With TPSS, we obtain for InGaAl8As4Bi6 (Pm) a reflectance at 589 nm of 41.44 %, a refractive index at 589 nm of 4.191, an extinction coefficient at 589 nm of 1.297, a refractive index at 193 nm of 0.871 and an extinction coefficient at 193 nm of 2.232.
Measurements on unstrained NpBr3 (P63/m) find a volume of 29.73 Å³/atom (diffraction). Calculations on NpBr3 (P63/m) (+2.4% biaxial strain in the (0001) plane) with PBEsol yield a volume of 29.2 Å³ per atom.
Calculations on MgIn2SeSTe2 (Pc) with r2SCAN yield a theoretical band gap of 1.41 eV.
Calculations on RbCrF3 (C2/m) with HSE06 yield a largest spin moment on one atom of 3.721 μB.
Calculations on SnTiZrHfS8 (P2/m) with r2SCAN+rVV10 yield a median energy of the optical transitions of 4.069 eV.
Calculations on In6Ga2N (Fm-3m) (on the lattice of Sc6Ga2N) with revTPSS (remark: doubtful) yield a density of states within about 0.2 eV of the Fermi level of 0.299 states/eV per atom.
With HSE06, we obtain for Zn2AgCu3Si2Te8 (C2) (biaxial ε∥ = +0.5%, (010) plane) an onset of strong absorption (10 per μm) of 1.842 eV, a reflectance at 589 nm of 32.16 %, a refractive index at 589 nm of 3.436, an extinction coefficient at 589 nm of 0.762, a refractive index at 193 nm of 1.999 and an extinction coefficient at 193 nm of 2.247.
With r2SCAN, we obtain for SnGaMn (I4/mmm) (ISPIN = 1) a density of states within about 0.4 eV of the Fermi level of 0.874 states/eV per atom and an energy relative to the ferromagnetic start of 984.9 meV per Mn atom.